orthorhombic SnHfO₄ [Pmmm, no. 47] by DFT-r2SCAN -> mean atomic volume 12 A^3/atom
tetragonal CuZr₃ [P4/mmm, no. 123] by r²SCAN-L -> mean atomic volume 20 A^3/atom
orthorhombic Al₂GaN₃ [Immm, no. 71], -0.75% biaxial strain in the (010) plane by MACE-MPA-0 (machine-learned potential) -> mean atomic volume 9 A^3/atom
hexagonal IrLu [P6₃/mmc, no. 194], +2.4% uniaxial strain along [0001] by AM05 -> mean atomic volume 21 A^3/atom [experiment: unstrained IrLu (Pm-3m): volume 18.46 Å³/atom (diffraction)]
SnGe5 [P3m1] by PET-OMat-S (machine-learned potential) -> mean atomic volume 26 A^3/atom
monoclinic Cu₆Pt₃NiCo₂ [C2/m, no. 12] by DFT-PBEsol -> mean atomic volume 12 A^3/atom
WMoIrCo [Pmmm] by DFT-HSE06 -> mean atomic volume 14 A^3/atom
tetragonal Al₄Cu₃Ti [P4/mmm, no. 123] by DFT-HSE06 -> mean atomic volume 14 A^3/atom